Computed values

Crystal, Symmetry, Case, Theory, Remark, Result, experiment
tungsten titanium molybdenum telluride (W2TiMoTe8), #25, -, r2SCAN+rVV10, -, density of electronic states g(E) within roughly 0.4 eV on either side of the Fermi level 0.406 states/eV per atom, -
tungsten nitride (WN), #186, biaxially strained by -0.8% in the (0001) plane, r2SCAN, -, density of electronic states g(E) within roughly 0.4 eV on either side of the Fermi level 0.374 states/eV per atom; direction-averaged in-plane stress σip (positive for tension) -4.928 GPa, -
ZrB12, Fm-3m, -, r2SCAN+SOC, -, density of electronic states g(E) within roughly 0.4 eV on either side of the Fermi level 0.095 states/eV per atom, -
cobalt platinum nickel silicide (CoPt4Ni3Si4), #6, biaxially strained by +1.5% in the (001) plane, r2SCAN, -, density of electronic states g(E) within roughly 0.4 eV on either side of the Fermi level 0.310 states/eV per atom; strain energy per atom 4.949 meV/atom; direction-averaged in-plane stress σip (positive for tension) 4.160 GPa, -
high-temperature V3O5, #15, -, GAM, -, density of electronic states g(E) within roughly 0.4 eV on either side of the Fermi level 0.626 states/eV per atom; spin polarization near EF 99.85 %; largest local spin magnetic moment μ_spin 1.827 μ_B, "V3O5 (P2/c): ordered moment = 0.67 μB (for V, 1.5 K, neutron powder diffraction)"
Nb-Au compound NbAu, #62, -, vdW-DF-cx, -, density of electronic states g(E) within roughly 0.4 eV on either side of the Fermi level 0.826 states/eV per atom, -
NbRu5CoAl5, I-4m2, at 3 GPa, HSE06, -, density of electronic states g(E) within roughly 0.4 eV on either side of the Fermi level 0.322 states/eV per atom, -
Ti3Ru3IrPt2Sn3, #44, uniaxial [100] strain of +0.75%, HSE06, "doubtful: the average over energy may be far from the value at the Fermi level itself, and can even change the other way", density of electronic states g(E) within roughly 0.4 eV on either side of the Fermi level 0.226 states/eV per atom, -
Ti2FeIr2PdZnGa, #24, uniaxial [100] strain of -1.2%, PBEsol, -, density of electronic states g(E) within roughly 0.4 eV on either side of the Fermi level 0.364 states/eV per atom; spin polarization near EF 4.07 %; largest local spin magnetic moment μ_spin 0.499 μ_B; strain energy per atom 1.338 meV/atom; uniaxial stress (tension positive) -2.700 GPa, -
tungsten titanium oxide (WTi3O8), #71, -, r2SCAN, -, density of electronic states g(E) within roughly 0.4 eV on either side of the Fermi level 0.378 states/eV per atom; spin polarization near EF 58.77 %; largest local spin magnetic moment μ_spin 0.917 μ_B, -
Zr-In-Al-Ga compound Zr4In2AlGa, #65, biaxially strained by +1% in the (001) plane, r2SCAN-L, -, density of electronic states g(E) within roughly 0.4 eV on either side of the Fermi level 0.659 states/eV per atom, -
tantalum iridium germanide (TaIrGe), #111, -, r2SCAN, -, density of electronic states g(E) within roughly 0.4 eV on either side of the Fermi level 0.166 states/eV per atom; relative energy E_rel (reference: F-43m ordering) 249.8 meV/atom, -